DFT results

CuInSSe (I212121), -4.5% biaxial strain in the (001) plane; MS2 (remark: doubtful: so small a gap may close between the k-points); calculated energy gap 0.07 eV; vs experiment: unstrained CuInSSe (I-42d): band gap 1.25 eV (powder, diffuse reflectance)
Hg2OI (C2/c), +0.8% uniaxial strain along [100]; optB88-vdW; calculated energy gap 0.79 eV
Pb₃Mg (#187); DFT-PBE; calculated energy gap 0.00 eV
B₅As₂Sb₃ (#160); TPSS; calculated energy gap 0.62 eV